DFT results

Task: estimate the HSEsol result for orthorhombic Na12Au2CuAgO8 in Amm2 (under biaxial strain of -3% in the (001) plane).
Answer: calculated band gap 3.03 eV

Task: estimate the r2SCAN result for trigonal Mg3CdZn2Se6 in P3m1.
Answer: volume 25.4 Å³/atom

Q: What does PBEsol give for tetragonal PtCd2Zn in P4/mmm (ε_[001] = -2%, uniaxial) (remark: doubtful)?
A: The energy relative to the unstrained cell is 0.570 meV/atom and the uniaxial stress, positive in tension is -0.842 GPa.

Q: What does PBEsol give for cubic Fe7Ru in Im-3m?
A: The energy of formation is 0.07 eV/atom.

Task: estimate the rigid-ion Morse (force field) result for orthorhombic Ba2CaTi3O9 in Cmmm.
Answer: bulk modulus 166 GPa

Q: What does LDA give for monoclinic YScTa2O8 in P2 (ε_[100] = +1.5%, uniaxial)?
A: The mean electron mass is 2.03 m_e.

Task: estimate the Stillinger-Weber (force field) result for trigonal ordered CdS0.5Se0.5 in P3m1 (ε_[11-20] = +1.5%, uniaxial).
Answer: energy relative to the unstrained cell 1.654 meV/atom and uniaxial stress, positive in tension 1.316 GPa

Task: estimate the TPSS result for matlockite-type BaFBr in P4/nmm (+2.4% uniaxial strain along [110], other dimensions held).
Answer: calculated smallest direct gap 5.017 eV
In experiments on unstrained BaFBr (P4/nmm), the band gap is 8.3 eV (excitation spectrum threshold).

Q: What does GLLB-SC give for wurtzite AlSb in P63mc (remark: doubtful)?
A: The mean electron mass is 0.17 m_e.
When AlSb (zincblende, F-43m) is measured, the electron mass is 0.4 m_e.

Q: What does HSE06 give for SnSiGe2 in P-4m2 (remark: doubtful: the step to a band edge, which was taken from another method's bands, may not hold here)?
A: The calculated band gap is 0.72 eV.

Q: What does PBEsol give for tetragonal CoFeN2 in P-4m2 (+2.4% (001) biaxial strain, out-of-plane dimension fixed)?
A: The lowest optical phonon at the zone centre (negative if imaginary) is 146.9 cm⁻¹.

Q: What does PET-OMat-S (machine-learned potential) give for cubic aluminium phosphide in Pa-3 (remark: without LO-TO splitting)?
A: The top optical phonon is 428 cm-1.